Simulation summary

HfFe5 (space group #216), uniaxial [110] strain of +2.4% | PBEsol (remark: without LO-TO splitting) | top optical phonon: 416 cm⁻¹
Ge2C (space group #119) | HISS (remark: without LO-TO splitting) | top optical phonon: 703 cm⁻¹
ZrPb2S5Se (space group #156), keeping the ZrSn2S5Se lattice | r2SCAN+D3(BJ) (remark: without LO-TO splitting) | top optical phonon: 338 cm⁻¹
MgZn2WAs4 (space group #121) | PBEsol (remark: without LO-TO splitting) | top optical phonon: 272 cm⁻¹
CaLaPdAg (space group #216) | MACE-MPA-0 (machine-learned potential) (remark: without LO-TO splitting) | top optical phonon: 149 cm⁻¹
TaMoPt2 (space group #65) | PBEsol (remark: without LO-TO splitting) | top optical phonon: 203 cm⁻¹
Ru3Si (space group #225), keeping the Fe3Si lattice | HSE06 (remark: without LO-TO splitting) | top optical phonon: 319 cm⁻¹
SrMg2Bi2 (space group I4/mmm), +2% biaxial strain in the (001) plane | PBEsol+D3 (remark: without LO-TO splitting) | top optical phonon: 257 cm⁻¹
CsAuSe3 (space group #15), strained +3.6% in shear between [001] and [010] | PBEsol (remark: without LO-TO splitting) | top optical phonon: 236 cm⁻¹ [measured: unstrained CsAuSe3 (C2/c): highest zone-centre phonon 243 cm⁻¹ (powder, far-IR absorption)]
BaCu3O4 (space group #65), uniaxial [001] strain of +3% | PBEsol (remark: without LO-TO splitting) | top optical phonon: 555 cm⁻¹
CsLiTe (space group #129) | LDA (remark: without LO-TO splitting) | top optical phonon: 320 cm⁻¹
CsRbMg2As2 (space group #99) | r2SCAN (remark: without LO-TO splitting) | top optical phonon: 291 cm⁻¹
Y3Zn2Ga (space group P4/mmm) | GAM (remark: without LO-TO splitting) | top optical phonon: 178 cm⁻¹
Zr5In (space group #65) | PET-OMat-S (machine-learned potential) (remark: without LO-TO splitting) | top optical phonon: 178 cm⁻¹
Cd4SeTe3 (space group #156) | PBEsol (remark: without LO-TO splitting) | top optical phonon: 182 cm⁻¹
Hg2Cd2S3Te (space group #160) | r2SCAN (remark: without LO-TO splitting) | top optical phonon: 284 cm⁻¹
CsNaH2 (space group #160) | MACE-MPA-0 (machine-learned potential) (remark: without LO-TO splitting) | top optical phonon: 820 cm⁻¹
SrYAgS2Se (space group Cmcm) | HSE06 (remark: without LO-TO splitting) | top optical phonon: 277 cm⁻¹
MnAu5 (space group #189), P = 3 GPa | HSE06 (remark: without LO-TO splitting) | top optical phonon: 172 cm⁻¹
LaYGaIn (space group #216) | HSE12 (remark: without LO-TO splitting) | top optical phonon: 136 cm⁻¹
Sr3Cu2Mg2P4 (space group #164) | HSE06 (remark: without LO-TO splitting) | top optical phonon: 347 cm⁻¹
Rb3CdH5 (space group #140), ε_biax = +0.8% in the (001) plane | PBEsol (remark: without LO-TO splitting) | top optical phonon: 1432 cm⁻¹
KTlH2Cl4 (space group #97) | r2SCAN (remark: without LO-TO splitting) | top optical phonon: 853 cm⁻¹
YSi2 (space group P6/mmm) | HSE06 (remark: without LO-TO splitting) | top optical phonon: 401 cm⁻¹